Simulation summary

Q: What does MACE-MPA-0 (machine-learned potential) give for tetragonal Fe1 Ir2 Zn1 (space group P4/mmm) (remark: not the ground state; without LO-TO splitting)?
A: The top zone-centre optical mode is 237 1/cm.

Task: estimate the HSE03 result for WCo4Al (space group F-43m) (remark: doubtful: the cell isn't fully relaxed; without LO-TO splitting).
Answer: top zone-centre optical mode 432 1/cm

Task: estimate the EAM (force field) result for tetragonal Al1 Co1 Cu3 (space group I4mm) (remark: without LO-TO splitting).
Answer: top zone-centre optical mode 273 1/cm

Q: What does DFT (PBEsol) give for LuCdSn2 (space group P4/nmm) (remark: without LO-TO splitting)?
A: The top zone-centre optical mode is 151 1/cm.

Task: estimate the PET-OMat-S (machine-learned potential) result for tetragonal Cu1 In8 Ni2 Pd1 (space group P422) (remark: without LO-TO splitting).
Answer: top zone-centre optical mode 186 1/cm

Q: What does MACE-MPA-0 (machine-learned potential) give for trigonal As2 Cu2 Y1 (space group P$\bar{3}$m1) (remark: without LO-TO splitting)?
A: The top zone-centre optical mode is 190 1/cm.

Q: What does PET-MAD-S 1.6 (machine-learned potential) give for trigonal Al2 As1 B1 P2 (space group P3m1) (remark: without LO-TO splitting)?
A: The top zone-centre optical mode is 674 1/cm.

Q: What does HISS+SOC give for rhombohedral Ba1 O8 Se2 Tl2 (space group R$\bar{3}$m) (remark: without LO-TO splitting)?
A: The top zone-centre optical mode is 927 1/cm.

Q: What does MACE-MPA-0 (machine-learned potential) give for tetragonal Cd3 N4 W1 (space group I$\bar{4}$2m) (remark: without LO-TO splitting)?
A: The top zone-centre optical mode is 864 1/cm.

Task: estimate the PET-MAD-S 1.6 (machine-learned potential) result for tetragonal Cd3 Mg1 S3 Se1 (space group P4/mmm) (remark: without LO-TO splitting).
Answer: top zone-centre optical mode 258 1/cm

Task: estimate the DFT (PBEsol) result for tetragonal Ge2 Hf1 Ta1 W2 (space group P4mm) (remark: without LO-TO splitting).
Answer: top zone-centre optical mode 255 1/cm

Task: estimate the DFT (PBEsol) result for CrTa4ZrB6 (space group P2/m) (remark: without LO-TO splitting).
Answer: top zone-centre optical mode 708 1/cm

Q: What does PET-MAD-S 1.6 (machine-learned potential) give for monoclinic Al8 Mo2 W1 (space group C2/m) (remark: without LO-TO splitting)?
A: The top zone-centre optical mode is 406 1/cm.

Task: estimate the DFT (r2SCAN) result for tetragonal Cu9 Fe1 Ti2 (space group P4/mmm) (remark: doubtful; without LO-TO splitting).
Answer: top zone-centre optical mode 261 1/cm

Task: estimate the DFT (PBEsol) result for orthorhombic Cu3 Mo4 (space group Fmmm) (remark: without LO-TO splitting).
Answer: top zone-centre optical mode 261 1/cm

Task: estimate the PET-OMAD-S (machine-learned potential) result for tetragonal Ta8 Zn1 (space group I4/mmm) (remark: without LO-TO splitting).
Answer: top zone-centre optical mode 188 1/cm

Q: What does PET-OMat-S (machine-learned potential) give for VMoSiC3 (space group P3m1) (remark: without LO-TO splitting)?
A: The top zone-centre optical mode is 749 1/cm.

Q: What does DFT (PBEsol) give for tetragonal Cd1 Ni2 Ta1 (space group P4/mmm) (remark: without LO-TO splitting)?
A: The top zone-centre optical mode is 216 1/cm.

Q: What does CHGNet 0.3.0 (machine-learned potential) give for rhombohedral F6 Ni1 V1 (space group R$\bar{3}$) (remark: not the ground state; without LO-TO splitting)?
A: The top zone-centre optical mode is 587 1/cm.

Task: estimate the DFT (PBEsol) result for CdPbSSe (space group R3m) (remark: without LO-TO splitting).
Answer: top zone-centre optical mode 203 1/cm

Task: estimate the PET-OMat-S+D3(BJ) (machine-learned potential) result for triclinic C3 S8 (space group P$\bar{1}$) (under an applied pressure of 3 GPa) (remark: without LO-TO splitting).
Answer: top zone-centre optical mode 1388 1/cm

Q: What does Stillinger-Weber (force field) give for monoclinic Hg6 S7 Se2 Te1 Zn4 (space group Pm) (remark: without LO-TO splitting)?
A: The top zone-centre optical mode is 443 1/cm.

Q: What does DFT (PBEsol) give for trigonal Al1 In3 N1 Sb3 (space group P3m1) (remark: without LO-TO splitting)?
A: The top zone-centre optical mode is 500 1/cm.

Task: estimate the MACE-MPA-0 (machine-learned potential) result for orthorhombic Al6 Nb1 Rh2 (space group Fmmm) (remark: without LO-TO splitting).
Answer: top zone-centre optical mode 365 1/cm

Q: What does MACE-MPA-0 (machine-learned potential) give for orthorhombic Ni1 Si3 Ti1 W1 (space group Amm2) (remark: doubtful: it relaxed to a cell whose proportions differ from the given one's by over 8%; without LO-TO splitting)?
A: The top zone-centre optical mode is 435 1/cm.

Q: What does MACE-MPA-0 (machine-learned potential) give for Sr2PtNi3 (space group R-3m) (remark: without LO-TO splitting)?
A: The top zone-centre optical mode is 172 1/cm.

Q: What does MACE-MPA-0 (machine-learned potential) give for TiNbNi2Cu (space group Ama2) (remark: without LO-TO splitting)?
A: The top zone-centre optical mode is 268 1/cm.

Q: What does DFT (PBEsol) give for hexagonal Cu1 La1 Sb1 (space group P6$_{3}$/mmc) (remark: without LO-TO splitting)?
A: The top zone-centre optical mode is 177 1/cm.

Q: What does hybrid DFT (HSE06) give for Co4InNi (space group P-6m2) (remark: doubtful; without LO-TO splitting)?
A: The top zone-centre optical mode is 276 1/cm.

Q: What does DFT (PBEsol) give for orthorhombic Cd1 Mg4 Se1 Te4 (space group Imm2) (remark: without LO-TO splitting)?
A: The top zone-centre optical mode is 279 1/cm.

Measurements on CS2 (Cmce) at ambient pressure find a highest zone-centre phonon of 1530 cm⁻¹ (ATR infrared).
Q: What does PBEsol+D3(BJ) give for CS2 (space group Pnma) (at 0.5 GPa) (remark: without LO-TO splitting)?
A: The top zone-centre optical mode is 1534 1/cm.

Task: estimate the rVV10 result for triclinic C$_{7}$H$_{9}$NO$_{6}$S (space group P$\bar{1}$) (under an applied pressure of 1.5 GPa) (remark: without LO-TO splitting).
Answer: top zone-centre optical mode 3146 1/cm